Experiment gives AgAlO2 (P63/mmc) a volume of 11.09 Å³/atom (diffraction). With PBEsol+D3, we obtain for AgAlO2 (I-42d) a cell volume per atom of 12.4 Å³/atom.
Calculations on MgCd4Se5 (Cm) with PBEsol yield a cell volume per atom of 27.7 Å³/atom.
With PET-OMAD-S (machine-learned potential), we obtain for La3Pt4ZnCd3 (Cm) a cell volume per atom of 21.9 Å³/atom.
Experiment gives Co3W (P63/mmc) a volume of 11.69 Å³/atom (diffraction). Calculations on Co3W (I4/mmm) with MACE-MPA-0 (machine-learned potential) yield a cell volume per atom of 11.6 Å³/atom.
With r2SCAN, we obtain for Ni8Te (I4/mmm) a cell volume per atom of 11.5 Å³/atom.
With PBEsol, we obtain for SnPb4S3Te2 (I4mm) a cell volume per atom of 28.7 Å³/atom.
Calculations on ScYSe2 (P-3m1) with PBEsol yield a cell volume per atom of 21.6 Å³/atom.
Experimentally, Cr2CuSe4 (Fd-3m) has a volume of 19.72 Å³/atom (293 K, diffraction). Calculations on spinel Cr2CuSe4 with LDA yield a cell volume per atom of 18.5 Å³/atom.
Calculations on Sr4Li4CuAg3O8 (Pm) with HSE06 yield a cell volume per atom of 15.1 Å³/atom.
With r2SCAN+D3(BJ), we obtain for Nb2TaHfS8 (C2/m) a cell volume per atom of 20.0 Å³/atom.
Calculations on Ni2Pt2Fe3 (P-1) with MACE-MPA-0 (machine-learned potential) yield a cell volume per atom of 13.0 Å³/atom.
With r2SCAN, we obtain for Pd2SeS (P42) a cell volume per atom of 18.7 Å³/atom.
With r2SCAN, we obtain for Sn2AuNi (Pmmn) a cell volume per atom of 20.0 Å³/atom.
Calculations on Mg6S5Se (C2/m) with r2SCAN yield a cell volume per atom of 18.1 Å³/atom.
Calculations on Sc3PdGa2 (P4/mmm) with PBEsol yield a cell volume per atom of 17.9 Å³/atom.
With r2SCAN, we obtain for Zn6IrCa2 (P-3m1) a cell volume per atom of 17.8 Å³/atom.